Simulation summary

As measured, unstrained Na2In2GeS6 (Cc) has a volume of 25.07 Å³/atom (293 K, diffraction). GGA-PBEsol gives monoclinic Na₂In₂GeS₆ in Cc (+1.6% axial strain in the [001] direction) an atomic volume of 25.3 Å³/atom.

vdW-DF2 gives monoclinic HfPtSe₄ in P2/m an atomic volume of 26.2 Å³/atom.

GGA-PBE gives W3Mn3Pt2 in P-6m2 (+3% biaxial strain in the (11-20) plane) an atomic volume of 14.6 Å³/atom.

GGA-PBEsol predicts that orthorhombic HfSi₃C₂Ge₂ in Pmm2 has an atomic volume of 15.8 Å³/atom.